Simulation summary

SCAN run on Heusler Pd2MnSn finished: magnetic moment per atom = 1.09 Bohr magnetons per atom; vs expt.: saturation moment per atom 1.058 μB (saturation magnetisation)
GGA-PBEsol run on Li2EuGeS4 (space group I-42m) (remark: in its own antiferromagnetic order) finished: magnetic moment per atom = 0.00 Bohr magnetons per atom
LAK run on Magnéli phase V5O9 finished: magnetic moment per atom = 0.50 Bohr magnetons per atom
PBE+D3 run on hcp Gd (space group P63/mmc) (remark: in its own antiferromagnetic order) finished: magnetic moment per atom = 0.00 Bohr magnetons per atom; vs expt.: saturation moment per atom 7.55 μB (literature value for single crystal)